First-principles data

Compound & Symmetry & measured & Functional & Remark & Result \\
\hline
monoclinic Cs2Na2PdSn4 & C2/c & - & DFT (PBE) & - & calculated minimum direct energy gap 0.51 eV \\
trigonal YCdSbTe & P3m1 & - & hybrid DFT (HSE06) & - & calculated minimum direct energy gap 1.35 eV; mass per unit volume 5.77 g/cm3 \\
zabuyelite (Li2CO3) & C2/c & optical gap 7.5 eV (roughly, between 7.1 and 7.6 eV by the onset's assumed shape, at 295 K, by reflection electron energy loss spectroscopy), density 2.11 g/cm³ (273 K) & hybrid DFT (HSE06) & - & calculated minimum direct energy gap 7.43 eV; mass per unit volume 2.09 g/cm3; energy relative to the most stable decomposition products -235 meV per atom \\
triclinic LaMgBeH7 & P1 & - & hybrid DFT (HSE06) & - & calculated minimum direct energy gap 3.74 eV \\
γ-magnesium hydride & Pbcn & - & hybrid DFT (HSE06) & - & calculated minimum direct energy gap 4.89 eV \\
rhombohedral TlNdSe2 & R-3m & - & hybrid DFT (HSE06) & 4f levels left out & calculated minimum direct energy gap 2.45 eV \\
monoclinic Sr2MnTeO6 & P2_1/c & - & r2SCAN+U & - & calculated minimum direct energy gap 1.78 eV \\
Y4Si2BrCl3 & P3m1 & - & HSEsol & - & calculated minimum direct energy gap 0.76 eV; mass per unit volume 3.63 g/cm3; energy relative to the most stable decomposition products 5 meV per atom \\
CsNaIn2Te4 & I422 & - & hybrid DFT (HSE06) & - & calculated minimum direct energy gap 2.02 eV \\
cubic thallium(I) chloride & Fm-3m & density 6.37 g/cm³ (NaCl structure); TlCl (Pm-3m): smallest direct gap 3.42 eV & r2SCANh & - & calculated minimum direct energy gap 3.24 eV; mass per unit volume 5.95 g/cm3 \\
monoclinic Te18Cl2 & C2 & - & hybrid DFT (HSE06) & - & calculated minimum direct energy gap 0.91 eV \\
RbKCa2P2 & P4/nmm & - & r2SCAN+rVV10 & - & calculated minimum direct energy gap 2.32 eV \\
orthorhombic ZrICl2 & Pmmn & - & hybrid DFT (HSE06) & - & calculated minimum direct energy gap 1.17 eV \\
rhombohedral Ga4B6O15 & R3 & - & DFT (r2SCAN) & - & calculated minimum direct energy gap 5.67 eV \\
tetragonal CsNaSnAs2 & I-4m2 & - & hybrid DFT (HSE06) & - & calculated minimum direct energy gap 0.43 eV \\
half-Heusler TiPdSn & - & - & hybrid DFT (HSE06) & - & calculated minimum direct energy gap 1.67 eV \\